| formula | symmetry | case | functional | result | experimental value |
|---|---|---|---|---|---|
| KHCl₂ | R-3m | - | HISS | calculated minimum direct band gap 7.176 eV; GH 2.37 GPa; aggregate Young's modulus Y (VRH) 6.66 GPa; stiffness matrix element C11 14.17 GPa; stiffness matrix element C12 8.63 GPa; stiffness matrix element C13 10.30 GPa | - |
| LiO₄Cl | P4₂/nmc | - | PBE0@PBE | calculated minimum direct band gap 8.374 eV | - |
| Bi₂Si₂O₇ | Fd-3m | - | r²SCAN | calculated minimum direct band gap 3.876 eV | - |
| C₁₀H₈BrN₃O₂ | P2₁/m | (001)-plane biaxial strain: +2% | TPSSh | calculated minimum direct band gap 3.233 eV | - |
| Tl2GeBr3Cl2I | Cm | on the lattice of Cs2GeBr3Cl2I | r²SCAN | calculated minimum direct band gap 1.156 eV | - |
| MgAl2O4 | R3m | -3.6% uniaxial strain along [11-20] | PBEsol | calculated minimum direct band gap 4.605 eV | - |
| HfSn₂S₆ | - | sheet | HSE06 | calculated minimum direct band gap 2.419 eV | - |
| orthorhombic MgSiN₂ | - | +1.6% axial strain in the [001] direction | DD-RSH-CAM | calculated minimum direct band gap 6.716 eV | MgSiN2 (Pna21): smallest direct gap 6.35 eV (film, optical transmittance) |
| Ga₂BN₃ | Imm2 | at 7.5 GPa | HSE06 | calculated minimum direct band gap 4.320 eV; hole effective mass (harmonic mean over directions) 0.505 m₀ | - |
| Pb₄CdS₃Se₂ | I4/mmm | -1.2% axial strain in the [001] direction | evGW0@r²SCAN | calculated minimum direct band gap 1.017 eV | - |
| SrBa₃Ti₄O₁₂ | Amm2 | - | optB88-vdW | calculated minimum direct band gap 1.816 eV | - |
| Ag3TaS3Te | R3m | - | M08-HX | calculated minimum direct band gap 5.304 eV | - |
| Pb₂Zn₂SSe₃ | Cm | - | SCAN+rVV10 | calculated minimum direct band gap 0.847 eV | - |
| AsCl5 | C2/m | - | evGW0@r²SCAN | calculated minimum direct band gap 3.427 eV | - |
| Mg₂Zn₃SSe₄ | R3m | - | evGW@r²SCAN | calculated minimum direct band gap 3.304 eV | - |
| C₈O₄S₂ | Pca2₁ | - | HSE06+D3(BJ) | calculated minimum direct band gap 2.275 eV; hole effective mass (harmonic mean over directions) 2.247 m₀ | - |